Relaxed structures from a DFT study of Er on Si's site in HfSiO4 (I41/amd)

They can include metastable forms and reference structures, such as a clean host or a free molecule. Learned potentials proposed many of the starting structures, and made any amorphous part.

A periodic cell (ErHf42O168Si41, charge -1), relaxed in r2SCAN:
252
Lattice="-13.1625 0 5.9708 -6.5812 -13.1625 0 3.2906 3.2906 14.927" pbc="T T T"
O -4.497 -8.182 0.308
Si -3.287 -4.936 0.746
O -6.581 -12.887 0.802
O -6.576 -10.146 0.795
O -9.831 -12.736 1.831
O -3.29 -6.153 1.825
O -3.287 -3.718 1.825
Er -6.598 -11.513 2.237
Si -6.578 -4.922 2.235
Hf -3.272 -1.633 2.24
O -7.798 -8.27 2.648
O -5.365 -8.263 2.646
O -1.215 -1.606 2.649
O -5.353 -1.637 2.654
O -11.976 -11.517 3.333
O -7.793 -4.929 3.317
O -5.362 -4.925 3.314
O -7.958 -11.515 3.684
Si -6.581 -8.234 3.726
Hf -9.867 -4.942 3.728
Hf -3.29 -4.935 3.724
Si -6.569 -1.641 3.733
Hf -9.902 -11.517 3.854
O -3.301 -7.002 4.149
O -9.851 -2.869 4.131
O -3.28 -2.866 4.149
O -9.917 -9.433 4.172
O -9.861 -7.007 4.153
O -3.332 -0.439 4.169
O -13.167 -9.452 4.816
O -6.582 -9.422 4.845
O -13.158 -7.026 4.81
O -6.583 -7.001 4.792
O -6.573 -2.86 4.807
O -6.581 -0.429 4.818
O -0.001 -0.448 4.845
Hf -13.188 -11.521 5.233
Si -9.881 -8.217 5.24
Hf -13.161 -4.964 5.228
Hf -6.583 -4.935 5.215
Si -9.86 -1.653 5.211
Si -3.297 -1.655 5.236
Hf -6.588 -11.516 5.332
O -17.657 -11.518 5.601
O -11.087 -4.942 5.636
O -8.656 -4.931 5.637
O -4.51 -4.931 5.631
O -2.073 -4.933 5.631
O -15.24 -11.518 5.657
O -11.13 -11.514 5.691
O -8.681 -11.513 5.841
O -15.233 -8.237 6.298
O -11.095 -8.213 6.322
O -8.666 -8.224 6.322
O -4.502 -8.225 6.316
O -11.076 -1.689 6.28
O -4.513 -1.658 6.317
O -8.65 -1.636 6.297
O -2.082 -1.643 6.318
Hf -13.158 -1.67 6.605
Si -16.472 -11.516 6.723
Hf -13.167 -8.239 6.725
Hf -6.585 -8.227 6.713
Si -9.873 -4.93 6.717
Si -3.291 -4.932 6.705
Hf -6.585 -1.646 6.722
Si -9.939 -11.511 6.805
O -13.169 -10.304 7.146
O -13.165 -6.176 7.134
O -6.593 -6.154 7.115
O -13.161 -3.751 7.123
O -6.594 -3.719 7.12
O -6.587 0.425 7.145
O -6.59 -10.283 7.179
O -0.006 0.414 7.179
O -16.502 -10.298 7.799
O -9.876 -6.145 7.8
O -3.289 -6.148 7.781
O -9.874 -3.714 7.797
O -3.294 -3.716 7.785
O -9.92 0.429 7.8
O -9.953 -10.287 7.87
O -3.372 0.428 7.867
Si -13.164 -11.521 8.225
Hf -16.469 -8.237 8.208
Hf -9.878 -8.219 8.23
Hf -3.289 -8.225 8.212
Si -13.164 -4.953 8.206
Si -6.593 -4.938 8.194
Hf -9.886 -1.631 8.208
Hf -3.296 -1.637 8.222
Si -0.005 1.647 8.235
O -14.388 -8.233 8.625
O -11.952 -8.225 8.636
O -7.803 -8.218 8.628
O -5.365 -8.219 8.624
O -11.945 -1.608 8.618
O -7.806 -1.644 8.62
O -5.374 -1.649 8.627
O -1.217 -1.649 8.622
O -14.369 -11.518 9.305
O -11.952 -11.515 9.314
O -14.379 -4.949 9.285
O -11.948 -4.949 9.288
O -7.804 -4.935 9.28
O -5.372 -4.938 9.26
O -1.225 1.646 9.308
O 1.225 1.648 9.288
O -18.386 -11.519 9.643
Hf -9.88 -11.508 9.74
Si -13.174 -8.229 9.707
Si -6.582 -8.225 9.702
Hf -9.876 -4.929 9.699
Hf -3.291 -4.918 9.661
Si -13.161 -1.638 9.698
Si -6.592 -1.642 9.702
Si 0.002 -1.645 9.696
Hf -16.441 -11.516 9.817
O -16.418 -9.432 10.137
O -9.866 -9.432 10.146
O -9.873 -7.001 10.124
O -3.291 -6.996 10.093
O -9.882 -2.866 10.12
O -3.292 -2.84 10.094
O -9.833 -0.439 10.138
O -3.286 -0.416 10.137
O -13.164 -9.44 10.792
O -6.586 -9.443 10.779
O -13.172 -7.011 10.783
O -6.588 -7.005 10.776
O -13.162 -2.871 10.762
O -6.597 -2.86 10.776
O -6.584 -0.43 10.786
O -0.002 -0.432 10.777
Si -16.45 -8.215 11.204
Si -9.869 -8.211 11.211
Si -3.295 -8.217 11.166
Hf -13.162 -4.936 11.187
Hf -6.584 -4.932 11.176
Si -9.866 -1.654 11.206
Si -3.288 -1.64 11.196
Hf -6.568 1.646 11.198
Hf 0.006 1.643 11.19
O -4.514 -4.851 11.533
O -2.067 -4.853 11.534
O -11.089 -4.937 11.607
O -8.659 -4.935 11.603
O -4.5 1.654 11.624
O -2.068 1.652 11.623
O -15.2 -11.52 11.653
O -17.652 -11.519 11.801
O -4.526 -8.216 12.225
O -15.233 -8.21 12.284
O -11.088 -8.212 12.284
O -8.652 -8.211 12.289
O -8.651 -1.66 12.287
O -11.08 -1.648 12.288
O -4.506 -1.64 12.271
O -2.07 -1.643 12.272
Si -3.29 -4.869 12.598
Hf -13.161 -8.224 12.691
Hf -6.579 -8.224 12.691
Si -9.872 -4.939 12.684
Hf -13.162 -1.643 12.684
Hf -6.579 -1.647 12.688
Hf 0.004 -1.647 12.68
Si -3.281 1.656 12.7
Si -9.81 1.643 12.762
O -13.137 -10.298 13.107
O -6.574 -10.307 13.09
O -13.149 -6.151 13.091
O -6.58 -6.145 13.084
O -13.153 -3.717 13.087
O -6.592 -3.718 13.085
O -6.558 0.426 13.106
O -0.008 0.423 13.09
O -3.292 -6.127 13.563
O -3.289 -3.68 13.716
O -16.37 -10.296 13.821
O -9.865 -10.29 13.775
O -9.871 -6.154 13.766
O -9.868 -3.727 13.766
O -9.789 0.416 13.824
O -3.282 0.437 13.771
Hf -3.293 -8.225 14.07
Hf -9.871 -8.222 14.191
Si -13.152 -4.933 14.166
Si -6.589 -4.931 14.167
Hf -9.864 -1.658 14.193
Hf -3.285 -1.626 14.183
Si -6.555 1.645 14.181
Si -0.002 1.639 14.17
O -14.374 -8.218 14.592
O -11.944 -8.224 14.596
O -7.806 -8.226 14.614
O -5.384 -8.225 14.562
O -11.941 -1.653 14.593
O -7.787 -1.666 14.597
O -5.357 -1.648 14.59
O -1.211 -1.638 14.59
O -14.373 -4.933 15.23
O -5.374 -4.897 15.237
O 1.212 1.601 15.239
O -11.94 -4.933 15.252
O -7.801 -4.949 15.253
O -7.764 1.643 15.261
O -5.34 1.644 15.261
O -1.214 1.657 15.255
Hf -3.29 -4.911 15.553
Si -13.162 -8.225 15.674
Si -6.574 -8.227 15.68
Hf -9.866 -4.946 15.672
Si -6.57 -1.659 15.674
Hf -9.851 1.627 15.674
Hf -3.276 1.656 15.683
O -16.454 -9.448 16.086
O -9.882 -9.439 16.096
O -9.884 -7.012 16.093
O -9.866 -2.885 16.086
O -3.288 -2.833 16.075
O -9.867 -0.463 16.087
O -3.285 -0.407 16.092
O -13.158 -9.446 16.746
O -13.161 -7.005 16.745
O -13.154 -2.861 16.745
O -6.565 -0.44 16.748
O -6.542 -7.011 16.759
O -6.572 -2.873 16.756
Hf -13.158 -4.932 17.147
Si -9.889 -8.226 17.177
Hf -6.567 -4.953 17.169
Si -9.867 -1.672 17.168
Hf -6.565 1.638 17.153
O -11.088 1.558 17.526
O -8.639 1.558 17.523
O -11.082 -4.944 17.576
O -8.649 -4.948 17.578
O -4.494 1.65 17.581
O -15.226 -8.217 18.193
O -11.112 -8.227 18.249
O -11.085 -1.672 18.244
O -8.649 -1.674 18.243
Si -9.864 1.575 18.586
Hf -13.175 -8.227 18.659
Si -9.867 -4.95 18.656
O -13.165 -6.145 19.055
O -13.147 -3.716 19.055
O -6.58 2.852 19.056
O -9.865 2.839 19.542
O -9.865 0.383 19.697
Si -13.153 -4.93 20.137
O -11.945 -1.655 20.562

A periodic cell (ErHf42O168Si41, charge +1), relaxed in r2SCAN with forces of up to 0.12 eV/Å left:
252
Lattice="-13.1625 0 5.9708 -6.5812 -13.1625 0 3.2906 3.2906 14.927" pbc="T T T"
O -4.497 -8.193 0.312
Si -3.292 -4.95 0.736
O -6.529 -10.206 0.944
O -6.63 -12.788 1.003
O -3.289 -6.158 1.823
O -3.293 -3.73 1.819
O -9.788 -12.701 1.856
Si -6.583 -4.938 2.23
Hf -3.289 -1.693 2.237
Er -7.154 -11.423 2.396
O -5.368 -8.221 2.644
O -5.37 -1.625 2.636
O -7.806 -8.386 2.677
O -1.234 -1.528 2.705
O -12.156 -11.517 3.269
O -7.797 -4.937 3.315
O -5.367 -4.937 3.311
O -5.413 -11.518 3.53
Hf -10.259 -11.53 3.637
Si -6.567 -8.253 3.734
Hf -3.291 -4.952 3.726
Hf -9.872 -4.93 3.733
Si -6.583 -1.637 3.725
O -9.969 -9.487 4.143
O -9.859 -7.038 4.122
O -3.298 -7.016 4.138
O -9.863 -2.866 4.14
O -3.288 -2.858 4.129
O -3.435 -0.42 4.135
O -8.276 -11.628 4.409
O -13.179 -9.468 4.798
O -6.554 -9.466 4.836
O -13.158 -7.028 4.805
O -6.598 -7.022 4.795
O -6.575 -2.854 4.803
O -6.596 -0.412 4.8
O 0.069 -0.429 4.867
Si -9.89 -8.251 5.211
Hf -13.167 -4.94 5.226
Hf -6.586 -4.936 5.206
Si -9.867 -1.645 5.214
Si -3.32 -1.64 5.211
Hf -13.294 -11.52 5.257
Hf -6.298 -11.52 5.412
O -17.685 -11.535 5.602
O -11.07 -11.536 5.596
O -11.088 -4.943 5.631
O -8.659 -4.936 5.627
O -4.513 -4.938 5.623
O -2.079 -4.937 5.621
O -15.283 -11.517 5.678
O -8.484 -11.241 5.824
O -8.665 -8.25 6.283
O -15.235 -8.244 6.291
O -11.097 -8.225 6.3
O -4.511 -8.227 6.305
O -11.078 -1.655 6.295
O -4.518 -1.662 6.306
O -8.653 -1.63 6.297
O -2.08 -1.605 6.267
Si -16.525 -11.521 6.735
Si -9.939 -11.503 6.738
Hf -13.171 -8.22 6.712
Hf -6.586 -8.211 6.718
Si -9.873 -4.93 6.71
Si -3.294 -4.937 6.699
Hf -6.59 -1.654 6.717
Hf -13.147 -1.611 6.67
O -13.162 -10.309 7.115
O -13.167 -6.155 7.125
O -6.593 -6.15 7.11
O -13.182 -3.717 7.13
O -6.595 -3.719 7.113
O -6.587 0.435 7.116
O -6.453 -10.282 7.209
O 0.067 0.429 7.193
O -16.52 -10.302 7.804
O -9.881 -10.291 7.784
O -9.872 -6.148 7.787
O -3.294 -6.148 7.781
O -9.874 -3.716 7.791
O -3.289 -3.715 7.772
O -9.931 0.43 7.814
O -3.274 0.426 7.755
Si -13.169 -11.518 8.21
Hf -16.47 -8.232 8.201
Hf -9.882 -8.199 8.201
Hf -3.302 -8.22 8.208
Si -13.168 -4.931 8.201
Si -6.593 -4.934 8.193
Hf -3.294 -1.658 8.195
Hf -9.886 -1.642 8.209
Si 0.042 1.651 8.27
O -14.387 -8.238 8.612
O -11.953 -8.227 8.612
O -7.806 -8.228 8.605
O -5.372 -8.196 8.623
O -11.951 -1.64 8.618
O -7.803 -1.639 8.615
O -5.369 -1.64 8.612
O -1.214 -1.643 8.603
O -14.383 -11.515 9.277
O -11.93 -11.519 9.266
O -14.384 -4.939 9.283
O -11.95 -4.939 9.281
O -7.807 -4.934 9.275
O -5.374 -4.932 9.262
O 1.248 1.631 9.338
O -1.21 1.657 9.292
Hf -16.493 -11.521 9.709
Si -13.171 -8.23 9.692
Si -6.594 -8.223 9.693
Hf -9.877 -4.925 9.697
Hf -3.298 -4.928 9.675
Si -13.145 -1.621 9.718
Si -6.585 -1.641 9.694
Si -0.001 -1.644 9.694
Hf -3.277 1.651 9.72
O -16.459 -9.451 10.121
O -9.874 -9.438 10.104
O -9.879 -7.006 10.105
O -3.312 -7 10.101
O -9.876 -2.856 10.113
O -3.293 -2.845 10.086
O -9.868 -0.425 10.129
O -3.285 -0.419 10.094
O -13.155 -9.445 10.771
O -6.592 -9.442 10.772
O -13.173 -7.012 10.768
O -6.606 -7.006 10.772
O -13.166 -2.86 10.773
O -6.589 -2.859 10.771
O -6.57 -0.426 10.772
O -0.004 -0.427 10.775
Si -16.46 -8.231 11.191
Si -9.878 -8.222 11.184
Si -3.333 -8.218 11.178
Hf -13.165 -4.939 11.178
Hf -6.59 -4.927 11.175
Si -9.865 -1.646 11.201
Si -3.288 -1.636 11.178
Hf -6.546 1.644 11.178
Hf 0.019 1.642 11.214
O -15.142 -11.518 11.622
O -11.091 -4.93 11.6
O -8.661 -4.931 11.596
O -4.521 -4.89 11.559
O -2.081 -4.891 11.557
O -4.48 1.645 11.597
O -2.062 1.648 11.605
O 2.083 1.612 11.608
O -17.513 -11.525 11.706
O -15.242 -8.228 12.264
O -11.096 -8.224 12.263
O -8.668 -8.225 12.27
O -4.547 -8.222 12.251
O -11.074 -1.651 12.292
O -8.645 -1.647 12.275
O -4.504 -1.636 12.257
O -2.073 -1.635 12.258
Si -3.3 -4.901 12.628
Hf -13.179 -8.229 12.672
Hf -6.594 -8.22 12.657
Si -9.874 -4.935 12.678
Hf -13.155 -1.664 12.689
Hf -6.574 -1.645 12.68
Hf -0.001 -1.649 12.677
Si -3.273 1.647 12.688
Si -9.705 1.643 12.753
O -13.134 -10.3 13.098
O -6.576 -10.293 13.107
O -13.164 -6.154 13.082
O -6.588 -6.155 13.092
O -13.167 -3.723 13.083
O -6.589 -3.722 13.094
O -6.551 0.424 13.097
O -0.001 0.431 13.104
O -3.304 -6.132 13.657
O -3.293 -3.697 13.727
O -16.37 -10.297 13.803
O -9.866 -10.298 13.76
O -9.877 -6.155 13.753
O -9.863 -3.727 13.768
O -9.783 0.42 13.806
O -3.277 0.432 13.766
Hf -9.918 -8.227 14.152
Hf -3.29 -8.225 14.167
Si -13.168 -4.941 14.162
Si -6.587 -4.939 14.171
Hf -9.86 -1.655 14.191
Hf -3.29 -1.641 14.169
Si -6.555 1.642 14.172
Si 0.004 1.647 14.183
O -14.402 -8.218 14.573
O -11.978 -8.224 14.577
O -7.848 -8.224 14.631
O -5.388 -8.215 14.58
O -11.939 -1.66 14.596
O -7.787 -1.66 14.594
O -1.219 -1.65 14.587
O -5.357 -1.644 14.585
O -14.387 -4.932 15.232
O -11.954 -4.931 15.245
O -7.796 -4.974 15.267
O -5.376 -4.922 15.258
O -7.768 1.638 15.256
O -5.348 1.636 15.258
O 1.211 1.626 15.271
O -1.21 1.675 15.268
Si -6.599 -8.233 15.633
Hf -3.273 -4.935 15.584
Si -13.199 -8.225 15.658
Hf -9.888 -4.935 15.66
Si -6.57 -1.644 15.667
Hf -9.84 1.636 15.696
Hf -3.293 1.636 15.667
O -16.476 -9.443 16.085
O -9.975 -9.449 16.067
O -9.977 -7.009 16.063
O -9.863 -2.878 16.088
O -3.31 -2.86 16.082
O -9.867 -0.448 16.092
O -3.285 -0.425 16.084
O -13.196 -9.446 16.731
O -13.2 -7.005 16.731
O -13.169 -2.859 16.742
O -6.567 -2.865 16.748
O -6.469 -7.059 16.786
O -6.572 -0.436 16.753
Si -10.082 -8.229 17.113
Hf -13.173 -4.933 17.145
Hf -6.584 -4.901 17.157
Si -9.869 -1.661 17.169
Hf -6.571 1.643 17.154
O -8.658 -4.974 17.567
O -11.094 -4.94 17.569
O -8.643 1.608 17.553
O -4.507 1.643 17.576
O -15.274 -8.222 18.215
O -11.087 -1.659 18.244
O -8.649 -1.668 18.244
O -11.221 -8.227 18.251
Hf -13.255 -8.228 18.649
Si -9.879 -4.951 18.649
Si -9.855 1.615 18.638
O -13.186 -6.152 19.057
O -13.155 -3.718 19.052
O -6.592 2.857 19.056
O -9.856 0.408 19.723
O -9.854 2.849 19.667
Si -13.157 -4.933 20.132
O -11.949 -1.656 20.557

A periodic cell (ErHf42O168Si41, charge +3), relaxed in r2SCAN with forces of up to 0.18 eV/Å left:
252
Lattice="-13.1625 0 5.9708 -6.5812 -13.1625 0 3.2906 3.2906 14.927" pbc="T T T"
O -4.566 -8.336 0.368
Si -3.287 -4.924 0.737
O -7.177 -10.387 0.947
O -9.91 -12.728 1.821
O -3.305 -6.153 1.813
O -3.272 -3.718 1.825
O -7.358 -11.714 1.926
Er -5.435 -10.448 2.16
Si -6.574 -4.854 2.248
Hf -3.3 -1.643 2.231
O -5.412 -8.273 2.61
O -7.813 -8.161 2.608
O -1.178 -1.584 2.605
O -5.361 -1.627 2.653
O -7.793 -11.441 3.187
O -11.969 -11.509 3.323
O -7.789 -4.913 3.316
O -5.353 -4.917 3.312
Hf -9.948 -11.518 3.696
Si -6.639 -8.184 3.732
Hf -9.867 -4.937 3.735
Hf -3.284 -4.917 3.744
Si -6.578 -1.633 3.733
O -9.868 -9.447 4.097
O -9.876 -7.018 4.134
O -3.29 -7.033 4.125
O -9.869 -2.849 4.147
O -3.264 -2.85 4.127
O -3.273 -0.424 4.126
O -6.532 -9.515 4.655
O -13.186 -9.475 4.81
O -13.168 -7.053 4.813
O -6.576 -7.01 4.816
O -6.568 -2.853 4.808
O -6.582 -0.418 4.814
O -0.042 -0.448 4.843
Hf -13.159 -11.537 5.244
Si -9.856 -8.244 5.2
Hf -13.157 -5 5.201
Hf -6.577 -4.917 5.231
Si -9.872 -1.641 5.235
Si -3.273 -1.637 5.216
Hf -6.427 -11.579 5.266
O -8.604 -11.518 5.515
O -15.36 -11.543 5.581
O -11.065 -11.518 5.618
O -11.091 -4.951 5.638
O -8.652 -4.943 5.627
O -4.498 -4.934 5.624
O -2.074 -4.936 5.621
O -17.981 -11.541 6.146
O -15.269 -8.254 6.319
O -11.072 -8.265 6.281
O -8.621 -8.257 6.259
O -4.511 -8.248 6.298
O -11.087 -1.657 6.325
O -8.649 -1.66 6.306
O -2.061 -1.663 6.299
O -4.497 -1.638 6.286
Si -9.791 -11.526 6.652
Hf -13.134 -8.265 6.695
Hf -6.563 -8.224 6.737
Si -9.866 -4.96 6.709
Si -3.284 -4.936 6.71
Hf -13.146 -1.849 6.748
Hf -6.566 -1.657 6.72
Si -16.441 -11.624 6.76
O -13.183 -10.33 7.12
O -6.529 -10.305 7.114
O -13.162 -6.212 7.119
O -6.572 -6.159 7.126
O -13.158 -3.799 7.136
O -6.572 -3.729 7.119
O -6.592 0.425 7.12
O 0.058 0.423 7.145
O -9.794 -10.316 7.744
O -3.214 0.425 7.741
O -16.436 -10.349 7.827
O -9.857 -6.186 7.774
O -3.285 -6.156 7.782
O -9.874 -3.748 7.793
O -3.286 -3.719 7.789
O -9.742 0.368 7.855
Si -13.12 -11.536 8.217
Hf -9.847 -8.254 8.188
Hf -3.27 -8.224 8.206
Hf -16.336 -8.149 8.221
Si -13.159 -5.024 8.221
Si -6.576 -4.942 8.206
Hf -9.828 -1.696 8.233
Hf -3.269 -1.642 8.192
Si 0.063 1.65 8.217
O -11.924 -8.267 8.599
O -14.343 -8.248 8.623
O -7.771 -8.237 8.601
O -5.343 -8.228 8.628
O -7.768 -1.678 8.621
O -1.195 -1.655 8.621
O -11.946 -1.601 8.598
O -5.343 -1.634 8.611
O -14.305 -11.527 9.329
O -11.881 -11.531 9.258
O -14.384 -4.982 9.277
O -11.94 -4.985 9.279
O -7.795 -4.943 9.281
O -5.361 -4.94 9.282
O -1.164 1.644 9.28
O 1.27 1.655 9.31
O -18.329 -11.797 9.572
Si -13.115 -8.251 9.704
Si -6.567 -8.23 9.7
Hf -9.865 -4.977 9.695
Hf -3.294 -4.919 9.683
Si -6.551 -1.651 9.702
Si 0.016 -1.652 9.709
Si -13.151 -1.627 9.703
Hf -3.231 1.637 9.661
Hf -16.301 -11.65 9.905
O -16.495 -9.471 10.09
O -9.855 -9.461 10.084
O -9.87 -7.035 10.091
O -3.243 -6.99 10.108
O -9.88 -2.914 10.12
O -3.283 -2.855 10.113
O -3.266 -0.423 10.087
O -9.774 -0.511 10.168
O -13.15 -2.876 10.74
O -13.133 -9.465 10.779
O -6.574 -9.446 10.778
O -13.147 -7.027 10.768
O -6.588 -7.013 10.775
O -6.556 -2.866 10.778
O -6.56 -0.436 10.786
O 0.028 -0.438 10.791
Si -16.464 -8.257 11.184
Si -9.883 -8.248 11.169
Si -3.248 -8.201 11.175
Hf -13.154 -4.948 11.191
Hf -6.588 -4.938 11.181
Si -9.848 -1.729 11.233
Si -3.279 -1.629 11.178
Hf -6.491 1.632 11.215
Hf 0.029 1.634 11.2
O -11.09 -4.953 11.598
O -8.657 -4.956 11.603
O -4.516 -4.927 11.602
O -2.079 -4.925 11.612
O -2.037 1.647 11.587
O -4.46 1.651 11.592
O -15.147 -11.548 11.692
O 2.097 1.699 11.679
O -17.568 -11.526 11.768
O -4.499 -8.195 12.228
O -15.239 -8.258 12.25
O -11.093 -8.242 12.252
O -8.672 -8.237 12.252
O -11.078 -1.668 12.287
O -8.638 -1.706 12.31
O -4.492 -1.613 12.266
O -2.067 -1.622 12.268
Hf -6.636 -8.252 12.651
Hf -13.161 -8.239 12.673
Si -9.878 -4.945 12.679
Si -3.303 -4.897 12.666
Hf -13.153 -1.667 12.7
Hf -6.571 -1.65 12.69
Hf 0.004 -1.662 12.693
Si -3.247 1.674 12.668
Si -9.762 1.633 12.805
O -13.129 -10.309 13.115
O -6.602 -10.327 13.08
O -13.17 -6.162 13.09
O -6.585 -6.171 13.107
O -13.162 -3.733 13.084
O -6.605 -3.725 13.077
O -6.536 0.419 13.121
O 0.023 0.406 13.111
O -3.308 -3.666 13.746
O -16.357 -10.3 13.845
O -9.847 -10.283 13.755
O -9.884 -6.159 13.758
O -3.317 -6.096 13.786
O -9.88 -3.734 13.767
O -3.26 0.465 13.755
O -9.781 0.407 13.852
Hf -3.417 -8.173 14.026
Hf -3.284 -1.554 14.144
Hf -9.884 -8.218 14.158
Si -13.171 -4.945 14.17
Si -6.635 -4.933 14.154
Hf -9.855 -1.662 14.208
Si -6.553 1.639 14.198
Si 0.017 1.633 14.176
O -5.434 -8.381 14.495
O -14.369 -8.225 14.574
O -11.939 -8.228 14.576
O -7.831 -8.225 14.571
O -11.928 -1.661 14.606
O -7.78 -1.654 14.604
O -5.343 -1.648 14.6
O -1.218 -1.637 14.594
O -5.411 -4.862 15.229
O -14.382 -4.933 15.258
O -11.961 -4.938 15.256
O -7.829 -4.937 15.254
O -7.759 1.635 15.302
O -5.337 1.647 15.275
O -1.194 1.647 15.264
O 1.24 1.639 15.261
Si -13.155 -8.228 15.643
Si -6.608 -8.248 15.635
Hf -3.413 -4.702 15.594
Hf -9.901 -4.941 15.657
Si -6.565 -1.644 15.677
Hf -9.833 1.647 15.742
Hf -3.277 1.685 15.665
O -16.402 -9.431 16.11
O -9.87 -9.431 16.081
O -9.884 -7.001 16.081
O -9.868 -2.872 16.092
O -3.276 -2.78 16.078
O -9.861 -0.426 16.14
O -3.28 -0.373 16.081
O -13.147 -9.437 16.742
O -13.155 -7.017 16.735
O -6.593 -7.012 16.698
O -13.161 -2.867 16.769
O -6.577 -2.859 16.76
O -6.57 -0.431 16.765
Si -9.873 -8.215 17.147
Hf -6.636 -4.929 17.148
Hf -13.181 -4.929 17.158
Si -9.867 -1.663 17.18
Hf -6.57 1.631 17.178
O -11.122 -4.958 17.587
O -8.681 -4.955 17.577
O -4.51 1.672 17.593
O -8.642 1.698 17.651
O -11.081 -8.228 18.237
O -15.233 -8.204 18.302
O -11.08 -1.686 18.264
O -8.653 -1.676 18.262
Hf -13.101 -8.236 18.556
Si -9.899 -4.969 18.65
Si -9.857 1.685 18.736
O -13.22 -6.213 19.093
O -13.207 -3.758 19.104
O -6.62 2.898 19.109
O -9.856 0.416 19.766
O -9.869 2.877 19.902
Si -13.211 -4.99 20.167
O -11.935 -1.663 20.57
